scheelite DyVO4: theory against experiment

Lattice constant c
- calculated, PBEsol: 11.13 Å
- measured: 11.269 Å (powder, X-ray diffraction)

Bulk modulus
- calculated, r2SCAN: 162 GPa
- measured: 153 GPa (powder, high-pressure XRD in boron nitride)

Lattice constant a
- calculated, PBEsol: 5.01 Å
- measured: 5.041 Å (powder, X-ray diffraction)

Highest zone-center phonon (calculated without LO-TO splitting)
- calculated, r2SCAN: 849 cm⁻¹
- measured: 825 cm⁻¹ (Raman)